DFT results

formula	space group	theory	remark	result	experiment
LiGaO2	I41/amd	DD-r²SCANH with spin-orbit coupling	-	offset of the lowest direct gap above the band gap computed with DD-r²SCANH 0.30 eV	-
Ru$_{3}$LaSi$_{2}$	P6/mmm	r²SCAN	-	atomic volume 16.7 Å³ per atom	Ru3LaSi2 (P63/m): volume = 16.55 Å³/atom (diffraction)
Al$_{2}$Rh$_{4}$BaP$_{2}$	I4/mmm	r²SCAN	-	volumetric mass density 7.21 g/cm^3; energy above the convex hull of competing phases 55 meV atom⁻¹; energy of cohesion 5.27 eV atom⁻¹; DOS at E$_{F}$ 0.35 per eV per atom	-
NbTb$_{3}$O$_{7}$	Cmcm	r²SCAN	-	E$_{f}$ -3.63 eV atom⁻¹	-
Os2Pt2Ag	P-3m1	BEEF-vdW	-	theoretical band-gap energy 0.00 eV	-
HF + CF₃COOH (T = 180 °C, p = 3000 Pa)	-	B3LYP-D3(BJ)	the pressure is the additive's, beside 1,000 Pa of HF	saddle-point energy with the helper on the nitride surface -0.45 eV; TS energy of the additive-assisted pathway on oxide 0.26 eV	-
BN: monolayer hexagonal BN with 2 N removed, structure 40c8a9	-	our DFT code (PBEsol)	-	energy relative to the initial configuration 2.87 eV	-
Ag(100)|MgO|MgO|NiO at +0.25% strain	-	VASP (PBE+U)	-	surface work function 3.70 eV; energy of ordering 46.4 meV; ideal work of adhesion 0.403 J m⁻²	-